DFT results

- rock-salt mercuric sulfide, R3m starting geometry: r2SCAN meta-GGA density of states within about 0.4 eV of the Fermi level 0.321 states/eV per atom
- ordered In0.5Ga0.5N [P3m1]: DFT (PBEsol) (remark: without LO-TO splitting) highest zone-center phonon 646 cm⁻¹
- Ba2S6VZr [P-3m1], in the unit cell of Sr2ZrVS6: DFT (PBE) calculated band gap 0.00 eV
- ordered Hf0.5Ti0.5O2 [P-421m]: rev-vdW-DF2 volume 11.4 Å³ per atom
- MoS2, sheet, -2% uniaxial strain along a shortest lattice vector: GFN1-xTB (tight binding) (remark: without LO-TO splitting) highest zone-center phonon 414 cm⁻¹
- N8PbSi5 [R-3m], (0001)-plane biaxial strain: +4.5%: GFN1-xTB (tight binding) volume 10.4 Å³ per atom
- Cs2CuNbSe4 [Fddd]: DFT (PBEsol) volume 32.5 Å³ per atom; vs experiment: volume 33.39 Å³/atom (293 K, diffraction)
- SSeW [Cm], +1.5% [010] uniaxial strain: HSE06@PBE calculated band gap 1.32 eV; vs experiment: SSeW (P3m1): optical gap 1.89 eV (film, 1 layer, 4 K, reflectance contrast and photoluminescence)
- PbSe3Ti [Amm2]: MACE-MPA-0 (machine-learned potential) formation energy -0.71 eV per atom
- ordered Cd0.5Zn0.5Te [R3m]: MACE-MPA-0+D3(BJ) (machine-learned potential) volume 31.8 Å³ per atom
- tetrairon nitride [Pm-3m], -0.5% [001] uniaxial strain: revPBE calculated band gap 0.00 eV
- BaO6RuSrTi [P4mm], (110)-plane biaxial strain: -0.75%: DFT (PBE) volume 12.6 Å³ per atom
- O8Ti3V [Cm], +2% biaxial (001) strain at constant perpendicular cell length: DFT (PBEsol) mean distance to the nearest neighbour 1.855 Å, shortest distance from V to its first shell of neighbours 1.790 Å, longest distance from V to its first shell of neighbours 2.125 Å
- anatase TiO2 [I41/amd], +2% uniaxial strain along [110], other dimensions held: HSEsol calculated band gap 3.46 eV; vs experiment: unstrained TiO2 (anatase, I41/amd): band gap 3.2 eV (bulk value)
- ordered Si0.5Ge0.25Sn0.25 [P3m1], +0.8% [11-20] uniaxial strain: DFT-LDA density of states within about 0.2 eV of the Fermi level 0.067 states/eV per atom
- GeSc2SeTe3 [Imm2], (001)-plane biaxial strain: -1.2%: DFT (PBE) lattice constant a 5.742 Å, lattice constant b 5.820 Å, lattice constant c 11.58 Å, density 5.356 g/cm³, mean distance to the nearest neighbour 2.772 Å, shortest distance from Se to its first shell of neighbours 2.565 Å